formula  space group  case  measured  method  remark  result
cubic ZrCoCuZn  F-43m  -  -  hybrid DFT (HSE06)  -  formation energy -0.3 eV per atom
W2N  P63/mmc  +4.5% biaxial strain in the (10-10) plane, other dimensions held  -  DFT-PBEsol  -  lowest optical phonon at the zone centre (negative if imaginary) 47.12 cm⁻¹
β-silicon carbide  -  -  volume 10.35 Å³/atom (diffraction)  rev-vdW-DF2  -  volume 10 Å³ per atom
Ba2In2O5  P4/mmm  on the lattice of Ba2Sc2O5  Ba2In2O5 (Ima2): optical gap 2.94 eV (at an unstated temperature, by diffuse reflectance spectroscopy, on a polycrystal)  r2SCAN+rVV10  -  calculated band gap 0.7 eV
rhombohedral ordered GaP0.8As0.2  R3m  -  GaP0.8As0.2 (alloy, F-43m): band gap 2.06 eV (polycrystal, indirect, photovoltaic and luminescence)  MS0  -  calculated band gap 1.6 eV
NbIrNiZn  I-4m2  -  -  DFT-PBEsol  -  bulk modulus 232 GPa
cubic hydrogen  Pa-3  at p = 1 GPa  -  HSE06+D3  doubtful: two programs disagree under rVV10  lattice constant a 4.072 Å; change in volume -20.44 %
L12 CrPd3  -  -  -  SevenNet-0 (machine-learned potential)  not the ground state; without LO-TO splitting  highest zone-center phonon 175 cm⁻¹